BaHfN<sub>2</sub>(001)/GaAs(110) junction, coincidence cell 2; r²SCAN+rVV10; W<sub>sep</sub>: 0.408 J m⁻²; minimum atom–atom distance between film and substrate: 3.46 angstrom; interfacial dipole energy: -1.95 eV
Cr<sub>2</sub>O<sub>3</sub>(10-11)/rhombohedral Al<sub>2</sub>O<sub>3</sub>(01-12) heterojunction, coincidence cell 3; r²SCAN+rVV10 with HSE06 band edges; VBO (Cr<sub>2</sub>O<sub>3</sub> − Al<sub>2</sub>O<sub>3</sub>): 1.30 eV; CBO (Cr<sub>2</sub>O<sub>3</sub> − Al<sub>2</sub>O<sub>3</sub>): -2.35 eV
amorphous SiO2/HfO2 with an oxide layer of 75% Pa and 25% Sc; r2SCAN (remark: a learned potential made the glass); threshold voltage shift ΔV<sub>th</sub>: -0.150 V; thickness gain: 3.03 angstrom; ΔE per cation vs. crystalline oxide: 0.198 eV
AlNb<sub>2</sub>C MAX phase (P6<sub>3</sub>/mmc, #194); r2SCAN; shear modulus: 120 GPa; elastic modulus: 296 GPa; vs experiment: shear modulus = 117 GPa, Young's modulus = 286 GPa (polycrystal, ultrasonic speeds of sound)